Computed values

compound, space group, case, experiment, method, result
CoNi, Pm-3m, -, "CoNi (alloy, Fm-3m): saturation moment per atom 1.235 μB (magnetic induction)", HSE06, net magnetic moment μ 1.39 μB per atom
Sc5AlN6, P2/m, -, -, MACE-MPA-0 (machine-learned potential), bulk elastic modulus 210 GPa
Ag8Te3Se, P1, -, -, PBEsol, polycrystalline transverse sound velocity 1.164 km/s; elastic Debye temperature θD 141.6 K
V-In compound V₅In, "Cmmm, No. 65", on the lattice of V5Al, -, LDA, theoretical band-gap energy 0.00 eV
RbTlPb2Cl6, R3, -, -, PBEsol, theoretical band-gap energy 2.78 eV
SrH₂PbO₂Br₂, "Cm, No. 8", -, -, LAK, electron band mass 0.64 m_0
AgCu₂SbTe₄, "I-42m, No. 121", -, -, PBEsol, average volume per atom 28.7 A^3/atom
Au2Al, P63/mmc, -, Au2Al (γ): formation enthalpy -104.7 kJ/mol, MS-B86bl, heat of formation -0.30 eV/atom